r2SCAN+rVV10 gives graphite (carbon) (space group P6₃/mmc) (under biaxial strain of +3% in the (0001) plane, other dimensions fixed) (remark: without LO-TO splitting) a highest-frequency Γ mode without LO–TO splitting of 1405 cm⁻¹. Experiment gives unstrained C (P63/mmc) a highest zone-centre phonon of 1338 cm⁻¹ (polycrystal, UV Raman).
PBEsol predicts that Tl₃AsS₃ (space group R3m) (sheared by +2.25% between the [0001] and [112̄0] axes) (remark: without LO-TO splitting) has a highest-frequency Γ mode without LO–TO splitting of 343 cm⁻¹. Measurements on unstrained Tl3AsS3 (R3m) find a highest zone-centre phonon of 357 cm⁻¹ (powder, 77 K, infrared absorption).
PBEsol gives indium(III) oxide (space group R3̄c) (under an applied pressure of 15 GPa) a unit cell dimension a of 5.410 Å, a lattice constant c of 13.85 Å, a ρ of 7.878 g/cm³, an average nearest-neighbour interatomic distance of 2.071 Å and a ⟨dNN⟩ (In site, 6-fold coordination) of 2.139 Å. Experimentally, In2O3 (corundum type, R-3c) at ambient pressure has a = 5.49, c = 14.52 Å. Experimentally, In2O3 (hexagonal, R-3c) at ambient pressure has a density of 7.311 g/cm³.
LDA gives CuPt-ordered Ga₀.₅Al₀.₅As a calculated energy band gap of 0.86 eV.